Computed values

At the HSE06 hybrid DFT level, Ir2RuSi2 in P-3m1 shows a lowest optical phonon frequency at Γ (imaginary shown as negative) of 135.9 1/cm.

According to r2SCAN meta-GGA, MgNi7 in Fm-3m (biaxially strained by +1% in the (001) plane, cell otherwise fixed) (remark: doubtful) has a net magnetic moment μ of 0.52 μB/atom.

According to DFT (PBEsol), ordered Mg0.6Hg0.4Se in I-4m2 has a V/N of 27.3 A^3/atom.

At the optB88-vdW level, TiZr3S4Se4 in P3m1 shows a DOS within ~0.4 eV of EF of 0.454 states/eV per atom.

According to DFT (PBEsol), PtCoMnMg in P4_2/mmc has a DOS within ~0.4 eV of EF of 0.907 states/eV per atom, a spin polarization P close to the Fermi level of 13.91 %, a largest atomic spin magnetic moment of 3.141 μ_B and a total energy with respect to the F-43m-ordered phase of 24.84 meV per atom.

According to optB86b-vdW, CoFeB2 in Amm2 ((100) biaxial strain, ε = +2%) has a DOS within ~0.2 eV of EF of 0.644 states/eV per atom, a ⟨vF⟩ of 2.111 10⁵ m/s, a spin polarization P close to the Fermi level of -29.90 % and a largest atomic spin magnetic moment of 0.971 μ_B.

In experiments on C10H14O4Pt (P-1), the volume is 9.54 Å³/atom (200 K, diffraction). According to r2SCAN+rVV10, C10H14O4Pt in P-1 has a V/N of 9.0 A^3/atom.

At the SevenNet-0 (machine-learned potential) level, BiSnRb in P6_3mc shows a lowest optical phonon frequency at Γ (imaginary shown as negative) of 17.32 1/cm.

According to DFT (PBEsol), InCuGeS4 in I-4 has a calculated electronic band gap of 1.21 eV.

According to DFT (PBEsol), Sn4CuNi2 in R-3m ((0001) biaxial strain, ε = +1%) has a calculated electronic band gap of 0.00 eV.

At the DFT (PBEsol) level, Pt3IrGe4 in C2/m shows a B0 of 174 GPa.

According to HSE06 hybrid DFT, GaAlNiY in Cmc2_1 has a Debye temperature (elastic) of 406.8 K.